{"compound": "ScIn₂GaO₆", "space_group": "R3, no. 146", "method": "SevenNet-l3i5 (machine-learned potential)", "remark": "without LO-TO splitting", "highest-frequency Γ mode without LO–TO splitting [1/cm]": 598}
{"compound": "zinc-blende ZnS", "system": "-1.2% biaxial strain in the (001) plane", "method": "Stillinger-Weber (force field)", "remark": "without LO-TO splitting", "highest-frequency Γ mode without LO–TO splitting [1/cm]": 478, "measured": "unstrained ZnS (F-43m): highest zone-centre phonon 277.5 cm⁻¹ (16 K, Raman scattering)"}
{"compound": "HfSSe", "space_group": "C2/m, no. 12", "method": "rev-vdW-DF2", "remark": "without LO-TO splitting", "highest-frequency Γ mode without LO–TO splitting [1/cm]": 305}
{"compound": "PbGeCO", "space_group": "P3m1, no. 156", "method": "rev-vdW-DF2", "remark": "without LO-TO splitting", "highest-frequency Γ mode without LO–TO splitting [1/cm]": 661}
{"compound": "In₂AlSb₃", "space_group": "Imm2, no. 44", "system": "on the lattice of Ga2AlSb3", "method": "r2SCAN", "remark": "without LO-TO splitting", "highest-frequency Γ mode without LO–TO splitting [1/cm]": 356}
{"compound": "ZnIn2SiO6", "space_group": "P-6m2", "method": "PBE", "remark": "without LO-TO splitting", "highest-frequency Γ mode without LO–TO splitting [1/cm]": 953}
{"compound": "Cd₂SSe", "space_group": "P4̄m2, no. 115", "system": "+1% uniaxial strain along [100]", "method": "Stillinger-Weber (force field)", "remark": "without LO-TO splitting", "highest-frequency Γ mode without LO–TO splitting [1/cm]": 367}
{"compound": "BiSbO₄", "space_group": "Cmmm, no. 65", "method": "PBE", "remark": "without LO-TO splitting", "highest-frequency Γ mode without LO–TO splitting [1/cm]": 654, "measured": "BiSbO4 (C2/c): highest zone-centre phonon 783 cm⁻¹ (powder, Raman)"}